Simulation summary

1. TeSe(001) [P212121], 16.8 Å film: HSE12s computed band gap Eg 0.9 eV; vs experiment: bulk Se0.5Te0.5 (alloy, P3121): optical gap 0.75 eV (approximate, nominal composition, optical absorption)
2. PdAgSn4(101) [P4/mmm], 15.1 Å film: HISS computed band gap Eg 0.0 eV
3. FeCo2Pt [P4mm]: PBEsol+SOC computed band gap Eg 0.0 eV
4. YIn6, film with its surfaces parallel to the (100) planes, about 10 Å thick: vdW-DF3-opt1 computed band gap Eg 0.0 eV
5. MgLa4Ag2Zn [C2/m]: DFT-HSE06 computed band gap Eg 0.0 eV
6. barite (barium sulphate), (100) face, 4.4 Å film: HSE12+SOC computed band gap Eg 7.0 eV
7. Y3Au2Zn, film with its surfaces parallel to the (110) planes, about 13 Å thick, with Cu for the outermost Au: DFT-HSE06 computed band gap Eg 0.0 eV
8. CeYRh2P2 [Pc]: HISS computed band gap Eg 0.0 eV
9. AlGaTe2 [Cm]: HSE06+D3(BJ) computed band gap Eg 1.0 eV
10. Ag4C4N4Te3S [Pm]: DFT-HSE06 computed band gap Eg 2.7 eV
11. ZrNb2CN2(10-10) [P-3m1], 10.9 Å film: r²SCAN+SOC computed band gap Eg 0.0 eV
12. YWN3 [Pmc21]: HISS computed band gap Eg 3.1 eV
13. HgGeSe(100) [Pmn21], 9.7 Å film: DFT-HSE06 computed band gap Eg 0.8 eV
14. MgTiZn2, film with its surfaces parallel to the (110) planes, about 9 Å thick, with Cd for the outermost Mg: HISS computed band gap Eg 0.0 eV
15. AuInSn [C2/m]: DFT-PBEsol computed band gap Eg 0.0 eV
16. Ir2Cu3Al3 [P3m1], (11-20) surface, 10.4 Å film: r²SCAN+SOC computed band gap Eg 0.0 eV
17. Ba2Ti3Se8 [C2/m], (110) surface, 13.2 Å film: sX-LDA computed band gap Eg 1.5 eV
18. half-Heusler TiIrAs(110), 4.2 Å film: vdW-DF3-opt1 (remark: doubtful: the gap is so narrow that the bands may be crossed or inverted) computed band gap Eg 0.1 eV
19. LaSO [Cmce]: DFT-r2SCAN computed band gap Eg 1.9 eV; vs experiment: optical gap 2.56 eV (the onset of absorption within the sulphur pairs, at an unstated temperature, by diffuse reflectance, on a powder)
20. Ge2Te [P21/m]: DFT-HSE06 computed band gap Eg 0.0 eV
21. TiNi5 [Cmmm], (010) surface, 21.1 Å film: DFT-PBEsol computed band gap Eg 0.0 eV
22. BaAuZn2Ga [Fmm2]: DFT-HSE06 computed band gap Eg 0.0 eV
23. Y6Ru5Ag, film with its surfaces parallel to the (001) planes, about 7 Å thick ({110} on the underlying cubic axes), with Fe for the outermost Ru: DFT-r2SCAN computed band gap Eg 0.0 eV
24. Rb2MnHgCl6 [R-3], (10-10) surface, 8.4 Å film: DFT-HSE06 (remark: not the ground state) computed band gap Eg 3.3 eV